{"formula": "zinc-blende ZnS", "sg": "F-43m", "xc": "GW (G0W0 from PBE)", "calculated electronic band gap [eV]": 3.16, "measured": "band gap 3.68 eV (cubic, 298 K)"}
{"formula": "Nb2S2SeTe", "sg": "P3m1", "xc": "r2SCAN meta-GGA", "calculated electronic band gap [eV]": 0.00}
{"formula": "Fe13Co3", "sg": "P4/mmm", "xc": "DFT (PBE)", "calculated electronic band gap [eV]": 0.00}
{"formula": "SnGeSb₈Se₁₄", "sg": "P2/m", "xc": "r²SCAN+rVV10", "calculated electronic band gap [eV]": 0.00}
{"formula": "MgS", "sg": "P6₃mc", "xc": "HSE06@PBE", "calculated electronic band gap [eV]": 4.50}
{"formula": "Sb2Se2Te", "case": "sheet", "xc": "HSE06@PBE", "calculated electronic band gap [eV]": 1.04}
{"formula": "TiSi₂O₆", "sg": "C2", "case": "+2% isotropic strain within the (100) plane", "xc": "DFT (PBE)", "calculated electronic band gap [eV]": 4.26}
{"formula": "Al2PAs", "sg": "Cm", "case": "on the lattice of Ga2PAs", "xc": "vdW-DF", "calculated electronic band gap [eV]": 1.75}
{"formula": "MgZn₂S₃", "sg": "Cm", "case": "atomic ordering with Imm2 symmetry", "xc": "HSEsol", "calculated electronic band gap [eV]": 3.76}
{"formula": "TaO₂F", "sg": "P4₂/mmc", "case": "+3% (001) biaxial strain, out-of-plane dimension fixed", "xc": "DFT (PBE)", "calculated electronic band gap [eV]": 1.96, "measured": "unstrained TaO2F (Pm-3m): optical gap 4.1 eV (powder, diffuse reflectance)"}
{"formula": "MoW3S8", "sg": "Imm2", "case": "+0.8% biaxial strain in the (001) plane", "xc": "GFN1-xTB (tight binding)", "calculated electronic band gap [eV]": 1.37, "measured": "Mo0.25W0.75S2 (alloy, P63/mmc): optical gap 1.9 eV (1 layer, reflectance contrast at room temperature)"}
{"formula": "GeInSb₃Te₇", "sg": "P3m1", "xc": "TPSS", "calculated electronic band gap [eV]": 0.00}
{"formula": "SiO₂", "sg": "P2₁2₁2₁", "case": "+1.5% (100) biaxial strain, out-of-plane dimension fixed", "xc": "DFT (PBE)", "calculated electronic band gap [eV]": 5.46, "measured": "unstrained SiO2 (quartz, P3121): band gap 9.0 eV (approximate)"}
{"formula": "chalcopyrite CuAlTe₂", "xc": "HSE06 hybrid DFT", "calculated electronic band gap [eV]": 2.12, "measured": "band gap 2.06 eV (approximate)"}
{"formula": "CrNbO4", "sg": "Cmmm", "case": "on the lattice of VNbO4", "xc": "DFT (PBE)", "calculated electronic band gap [eV]": 0.00, "measured": "unstrained CrNbO4 (alloy, P42/mnm): band gap 2.39 eV (UV-vis diffuse reflectance)"}
{"formula": "TiReFeRh", "sg": "P4mm", "xc": "DFT-LDA", "calculated electronic band gap [eV]": 0.00}
{"formula": "PtSTe", "sg": "P3m1", "case": "at 1.5 GPa", "xc": "optB88-vdW", "calculated electronic band gap [eV]": 0.00}
{"formula": "alpha-Si3N4", "sg": "P31c", "case": "+5.4% shear strain between [0001] and [1-100]", "xc": "GFN1-xTB (tight binding)", "calculated electronic band gap [eV]": 4.64, "measured": "unstrained Si3N4 (P31c): optical gap 5.6 eV (powder, diffuse reflectance edge)"}
{"formula": "AgInSn", "sg": "P3m1", "xc": "TPSS", "calculated electronic band gap [eV]": 0.00}
{"formula": "ordered GeS₀.₅Se₀.₅", "sg": "P2₁/m", "case": "sheared by +4.5% between the [100] and [010] axes", "xc": "HSE06@PBE", "calculated electronic band gap [eV]": 1.38, "measured": "unstrained GeS0.5Se0.5 (alloy, Pnma): band gap 1.38 eV (polarised absorption and photoreflectance)"}
{"formula": "anti-Ruddlesden-Popper Ca4Sb2O", "sg": "I4/mmm", "case": "on the lattice of Ca4Bi2O", "xc": "WC", "calculated electronic band gap [eV]": 0.89}
{"formula": "MgPb2TeO6", "sg": "Fm-3m", "xc": "B3LYP", "remark": "doubtful: the step to a band edge, which was taken from another method's bands, may not hold here", "calculated electronic band gap [eV]": 4.45}
{"formula": "Mg₄Zn₃O₇", "sg": "R-3m", "case": "-1.2% isotropic strain within the (0001) plane", "xc": "r2SCAN meta-GGA", "calculated electronic band gap [eV]": 2.72}
{"formula": "TiSi3O8", "sg": "P2/m", "xc": "r2SCAN meta-GGA", "calculated electronic band gap [eV]": 1.59}
{"formula": "BaPbSn₂O₆", "sg": "P4/mmm", "case": "-1% [110] uniaxial strain", "xc": "AM05", "calculated electronic band gap [eV]": 0.62}
{"formula": "CaZnSeTe", "sg": "P3m1", "xc": "GW (G0W0 from PBE)", "calculated electronic band gap [eV]": 2.47}
{"formula": "MgCd2Zn3O6", "sg": "P3m1", "case": "+2% biaxial strain in the (0001) plane", "xc": "PBE+D3(BJ)", "calculated electronic band gap [eV]": 0.28}
{"formula": "CdS", "sg": "F-43m", "case": "same cell size and shape as CdSe", "xc": "HSE06 hybrid DFT", "calculated electronic band gap [eV]": 1.38, "measured": "unstrained CdS (P63mc): band gap 2.42 eV (bulk)"}
{"formula": "Fe₅Co₃", "sg": "Im-3m", "case": "+3% (111) biaxial strain, out-of-plane dimension fixed", "xc": "DFT (PBEsol)", "calculated electronic band gap [eV]": 0.00}
{"formula": "GeSb2S4", "sg": "I-4m2", "case": "at 3 GPa", "xc": "r²SCAN+rVV10", "calculated electronic band gap [eV]": 0.00}
{"formula": "wurtzite SiC", "case": "initial structure: wurtzite", "xc": "PBE+D2", "calculated electronic band gap [eV]": 2.28, "measured": "band gap 3.35 eV (2H, indirect)"}
{"formula": "PbSnCl₄", "sg": "C2/m", "xc": "GW (G0W0 from PBE)", "calculated electronic band gap [eV]": 3.93}